First-principles data

Compound & Symmetry & System & Functional & Remark & Refractive index & Birefringence & lab value \\
\hline
tetragonal zinc tantalate & P4$_2$/mnm & - & PBE0 & of the electrons alone, at long wavelengths & 2.15 & 0.0767 & - \\
rock-salt NaF & Fm-3m & on the r2SCAN structure & HSE06 & on the structure from r²SCAN, of the electrons alone, at long wavelengths & 1.33 & 0.000 & refractive index 1.326 (single crystal, average index) \\
rock-salt CsF & Fm-3m & on the r2SCAN structure & r2SCAN with spin-orbit coupling, by independent particles and with the shift to HSE06's gap, at 589 nm & - & 1.53 & 0.000 & refractive index 1.478 (291 K) \\
cubic lithium iodide & Fm$\bar{3}$m & at the r2SCAN+D4 geometry & r2SCAN & of the electrons alone, at long wavelengths & 1.96 & 0.000 & refractive index 1.95 (rocksalt, single crystal) \\
wurtzite gallium nitride & - & - & PBE & of the electrons alone, at long wavelengths & 2.45 & 0.0378 & refractive index 2.33 (wurtzite, visible range) \\
ceria (CeO$_2$) & - & r2SCAN-optimized structure & r2SCAN with independent particles and HSE06's gap, at 589 nm & - & 2.53 & 0.000 & refractive index 2.2 (fluorite, infrared) \\
Ba5Nb4O15 & P-3m1 & - & r2SCANh & of the electrons alone, at long wavelengths & 2.10 & 0.122 & - \\
columbite magnesium niobate & - & - & LDA & of the electrons alone, at long wavelengths & 2.23 & 0.223 & - \\
monoclinic bismuth iron molybdate & - & HSE06+D3-optimized structure & HSE06 & of the electrons alone, at long wavelengths & 2.26 & 0.0980 & - \\
rhombohedral lithium molybdate & R$\bar{3}$ & - & revPBE & of the electrons alone, at long wavelengths & 1.65 & 0.00776 & - \\
tetragonal Ba$_9$SrTi$_{10}$O$_{30}$ & P4 & - & HSEsol & of the electrons alone, at long wavelengths & 2.26 & 0.0817 & - \\
spinel MnFe2O4 & Fd-3m & - & HSE06 & of the electrons alone, at long wavelengths & 2.30 & 0.000 & refractive index 2.3 (jacobsite, at 589 nm) \\
X2-yttrium orthosilicate & C2/c & - & BLYP & of the electrons alone, at long wavelengths & 1.84 & 0.0254 & refractive index 1.8 (at 420 nm, at emission peak wavelength) \\
rock-salt barium oxide & - & - & PBE+D3 & of the electrons alone, at long wavelengths & 2.05 & 0.000 & refractive index 1.98 (rock-salt, at 589 nm) \\
beryllonite (sodium beryllium phosphate) & - & - & PBE & of the electrons alone, at long wavelengths & 1.59 & 0.0103 & refractive index 1.558 (beryllonite, at 589 nm, monoclinic mineral), size of the birefringence 0.009 (beryllonite, single crystal, at 589 nm) \\
chalcopyrite cadmium germanium phosphide & - & - & r2SCAN & of the electrons alone, at long wavelengths & 3.29 & 0.0247 & refractive index 3.15 (chalcopyrite, at 10600 nm), size of the birefringence 0.0551 (at 850 nm, optically positive, prism) \\